First-principles data

Compound & Space group & Case & Theory & Remark & Result & lab value \\
\hline
B2 SrCd & - & - & PBEsol & - & calculated band gap 0.00 eV & - \\
CoBi2SnO6 & R3 & - & PBE & - & calculated band gap 0.00 eV & - \\
Ag & Fm-3m & - & PBEsol & - & bulk modulus 116 GPa & bulk modulus = 100 GPa (approximate value) \\
rhombohedral LAO & #167 & ε$_{biax}$ = +0.8% in the (0001) plane & optB88-vdW & - & calculated band gap 3.90 eV & unstrained LaAlO3 (R-3c): band gap = 5.6 eV (single crystal, optical measurement) \\
Fe$_7$Pt$_8$Mn & #65 & - & PBEsol & - & density 15.45 g/cm³; mean distance to the nearest neighbour 2.647 Å; lattice constant a 10.80 Å; lattice constant b 14.83 Å; lattice constant c 2.692 Å; mean distance from the Mn site to its 12 nearest neighbours 2.687 Å & - \\
silver antimony selenide & #156 & pressurized to 6 GPa & AM05 & - & volume 25.9 Å³/atom & - \\
ordered GaP$_{0.5}$As$_{0.5}$ & #156 & - & PBE0 & - & calculated smallest direct gap 2.315 eV & GaP0.5As0.5 (alloy, F-43m): smallest direct gap = 2.04 eV (polycrystal, 1e+17 carriers per cm³, 300 K, electroreflectance) \\
InGa2N3 & Cm & Cm order with 44% unlike pairs & GFN1-xTB (tight binding) & - & energy relative to the Cm order with 50% unlike pairs 17.10 meV/atom & - \\
TlGaSSe & - & two-dimensional (2D) nanosheet & HSEsol & doubtful & electron affinity 4.72 eV & - \\
Mn$_3$Ni$_3$AsP$_2$ & #174 & ε$_{biax}$ = -2.4% in the (0001) plane & rev-vdW-DF2 & - & net magnetic moment 0.73 μB/atom & - \\
TiTa$_8$AlC$_6$ & #187 & -1% strain applied along the [11$\bar{2}$0] axis & PBE & - & uniaxial stress, positive in tension -3.333 GPa & - \\
ordered MgGe$_{0.5}$Si$_{0.5}$O$_3$ & #146 & - & PBEsol0 & - & calculated smallest direct gap 7.044 eV & - \\